DFT results

According to r²SCAN, Ir4KO8 [I4/m, tetragonal] has a formation energy per atom of -1.00 eV atom⁻¹.
At the r²SCAN level, Ba2Sb2Zn [Ibam, orthorhombic] shows a formation energy per atom of -1.08 eV atom⁻¹.
At the r²SCAN level, GeNa3O12Si3Ta [Ia-3, cubic] shows a formation energy per atom of -2.67 eV atom⁻¹.
According to r2SCAN+rVV10, As4BeMgPb2 [I-4, tetragonal] has a formation energy per atom of -0.15 eV atom⁻¹.
At the HSE06 level, BrNbTe4 [P-1, triclinic] shows a formation energy per atom of -0.47 eV atom⁻¹.
At the r2SCANh level, YMoF6 [R-3] shows a formation energy per atom of -3.56 eV atom⁻¹.
According to r²SCAN, In3GaO6 [R3] has a formation energy per atom of -1.87 eV atom⁻¹.
At the r2SCAN+U level, Fe2P2O7 (iron(II) diphosphate) [P21/c, monoclinic] shows a formation energy per atom of -2.23 eV atom⁻¹.
At the r2SCAN+rVV10 level, Br2S2V [P-1, triclinic] shows a formation energy per atom of -0.82 eV atom⁻¹.
At the r2SCAN+D4 level, TiSe5 [Cmcm] shows a formation energy per atom of -0.65 eV atom⁻¹.
According to r²SCAN, PtScZn [Cmcm, orthorhombic] has a formation energy per atom of -1.02 eV atom⁻¹.
According to r²SCAN, CaHo2Zn3 [P4/mmm] has a formation energy per atom of -0.35 eV atom⁻¹.
At the r²SCAN level, As7Ge4InRb2 [Cm, monoclinic] shows a formation energy per atom of -0.30 eV atom⁻¹.
At the r²SCAN level, Ho5PS4 [I4/m, tetragonal] shows a formation energy per atom of -2.23 eV atom⁻¹.
According to r²SCAN, OPTbZn [P4/nmm, tetragonal] has a formation energy per atom of -2.08 eV atom⁻¹.
According to r²SCAN, Ge4HfScZr4 [P4/m, tetragonal] has a formation energy per atom of -0.87 eV atom⁻¹.
At the HSE06 level, CaO6PbTi2 [Amm2, orthorhombic] shows a formation energy per atom of -2.82 eV atom⁻¹.
According to r²SCAN, Ca3Ge3Ir2 [Cmcm, orthorhombic] has a formation energy per atom of -0.75 eV atom⁻¹.
At the r²SCAN level, B2Mo3 [P4/mbm, tetragonal] shows a formation energy per atom of -0.40 eV atom⁻¹.
According to r2SCAN+D4, As4Se3 (tetraarsenic triselenide) [Pnma, orthorhombic] has a formation energy per atom of -0.08 eV atom⁻¹.
According to r²SCAN, CuAu-ordered AlAs2Ga [P-4m2, tetragonal] has a formation energy per atom of -0.54 eV atom⁻¹.
At the rev-vdW-DF2 level, BaCuGa [P213, cubic] shows a formation energy per atom of -0.34 eV atom⁻¹.
According to r2SCANh, BeCdS2 [Pna21, orthorhombic] has a formation energy per atom of -1.01 eV atom⁻¹.
At the r²SCAN level, N2NiZr2 [I4/mmm, tetragonal] shows a formation energy per atom of -1.56 eV atom⁻¹.
At the r²SCAN level, SrCu4Si2 [Cmmm] shows a formation energy per atom of -0.23 eV atom⁻¹.
According to r2SCAN+rVV10, AuBi4Rh [P4/mmm, tetragonal] has a formation energy per atom of -0.09 eV atom⁻¹.
According to r²SCAN, TaW7 [P4/mmm] has a formation energy per atom of -0.06 eV atom⁻¹.
According to r2SCAN+rVV10, CaClO2Sb [P21/m, monoclinic] has a formation energy per atom of -2.34 eV atom⁻¹.
According to r²SCAN, HfTiW4 [F-43m, cubic] has a formation energy per atom of -0.06 eV atom⁻¹.
At the r²SCAN level, GeI2Lu2 [R-3m, rhombohedral] shows a formation energy per atom of -1.32 eV atom⁻¹.
According to r2SCANh, Ca5O6Zn [C2/m, monoclinic] has a formation energy per atom of -2.90 eV atom⁻¹.
At the r²SCAN level, rhombohedral yttrium oxide fluoride shows a formation energy per atom of -4.21 eV atom⁻¹. Measurements on it find a formation enthalpy of -1235 kJ/mol (powder, 298 K, oxide melt drop solution calorimetry).